First-principles data

According to rVV10, GdPdBi [F-43m] has a C33 of 116 GPa, a C44 of 32.8 GPa and a C66 of 32.8 GPa.

At the r2SCANh level, cubic Laves phase lanthanum dialuminide [#227] shows a C33 of 152 GPa, a C44 of 43.2 GPa and a C66 of 43.2 GPa.

At the DFT-LDA level, TbN [Fm-3m] shows a C33 of 394 GPa, a C44 of 122 GPa and a C66 of 122 GPa.

At the HSEsol level, dilithium oxide (Li2O) [#225] shows a C33 of 226 GPa, a C44 of 65.5 GPa and a C66 of 65.5 GPa. In the lab, it shows a C44 of 59 GPa (300 K, inelastic neutron scattering).